First-principles data

Formula	Space group	experiment	Functional	Result
NaCl-type rubidium iodide	-	volume 49.21 Å³/atom (diffraction)	DFT-r2SCAN	average volume per atom 50.7 Å³/atom
boron nitride	F$\bar{4}$3m	C44 480 GPa (cubic)	PBE+D3	elastic modulus C$_{33}$ 794 GPa; elastic modulus C$_{44}$ 458 GPa; elastic modulus C$_{66}$ 458 GPa